formula & space group & case & theory & result & observed \\
\hline
Y$_{3}$Si$_{5}$/Si junction with La-first stacking and 3/3 of plane 1 occupied by Sn at a doping level of 2 × 10²⁰/cm³ & - & - & PBE & n-type barrier height φ$_{Bn}$ 0.0880 eV; W$_{sep}$ 2.43 J m⁻²; depth at which the Fermi level lies in the slab's own bands 0.00 eV; log10 of ρ$_{c}$ for the p-type contact -8.24 Ω cm² & - \\
Hf$_{2}$CS MAX phase & - & - & r2SCAN+rVV10 & ΔE$_{f}$ -1.5 eV/atom & - \\
2e15 cm⁻³ doped 4H-GaN of thickness 10 µm & - & - & DFT (PBEsol) & mixing enthalpy ΔH$_{mix}$ relative to the binaries 3.4 meV per atom & - \\
MgAl$_{2}$S$_{4}$ & Pc & - & DFT (PBEsol) & theoretical density 2.25 g cm⁻³ & - \\
ThSnF$_{8}$ & Pmm2 & - & HSE06 hybrid DFT & calculated E$_{g}$^dir 5.53 eV & - \\
β-MoGe2 & I4/mmm & (001) surface & DFT (PBE) & work function 4.4 eV & - \\
Ta$_{4}$Hg$_{2}$C$_{3}$ & P$\bar{3}$m1 & - & r2SCAN meta-GGA & cell volume per atom 14 A^3/atom & - \\
AcIrSi & I4$_{1}$md & - & r2SCAN meta-GGA & net magnetization 0.0 μB per atom & - \\
SnHgTl$_{2}$Te$_{4}$ & I$\bar{4}$2m & - & r2SCAN+rVV10 & cell volume per atom 33 A^3/atom & volume 31.54 Å³/atom (175 K, diffraction) \\
CsNa$_{2}$PO$_{4}$ & Cmcm & - & r2SCAN meta-GGA & ΔE$_{f}$ -2.3 eV/atom & - \\
RuRhP(001) surface & Pnma & - & RPBE & activation barrier E$_{a}$ for dissociating gaseous H$_{2}$O on the surface, calculated with the RPBE functional 0.38 eV; RPBE activation energy for H$_{2}$O* dissociation 0.59 eV; H$_{2}$O dissociation TS energy (RPBE) 0.38 eV; DFT-RPBE adsorption energy E$_{ad}$ of molecularly adsorbed H$_{2}$O -0.21 eV; dissociative chemisorption energy of H$_{2}$O with fragments on neighbouring sites at the RPBE level -0.35 eV & - \\
Ti$_{2}$Nb$_{3}$Ge$_{3}$ & Cmcm & interstitial helium & r2SCAN meta-GGA & interstitial helium binding energy -2.25 eV; partial atomic volume of a single added He atom 4.7 Å^3; change in total magnetization of the cell upon insertion of one He atom 0.00 Bohr magnetons & - \\